Simulation summary

crystal  symmetry  case  method  formation energy from the elements [eV per atom]  measured
Ru₂TiSb  I4/mmm  -  DFT-r2SCAN  -0.50  -
La₄Sb₃  I-43d  -  DFT-r2SCAN  -1.33  formation enthalpy -832.1 kJ/mol (300 K, direct-reaction isoperibol calorimetry)
ThCuSn  P63/mmc  -  DFT-r2SCAN  -0.50  -
RaFeO₃  P6₃mc  -  r²SCAN+U  -2.10  -
low-temperature triclinic iridium ditelluride  -  -  r²SCAN+rVV10  -0.31  -
Cs₃YF₆  Fm-3m  -  DFT-r2SCAN  -3.53  -
perovskite MnVO₃  -  -  DFT-r2SCAN  -2.36  -
K₂LaTa₂O₇  I4/mmm  -  DFT-r2SCAN  -3.00  -
KBiTi₂O₆  Amm2  spin polarisation off  DFT-r2SCAN  -2.67  -
TiCo3B2  P6/mmm  -  DFT-r2SCAN  -0.37  -
GdMg₄Pd₅  P4/m  -  DFT-r2SCAN  -0.71  -
Tc₂P₃  C2/m  -  DFT-r2SCAN  -0.60  -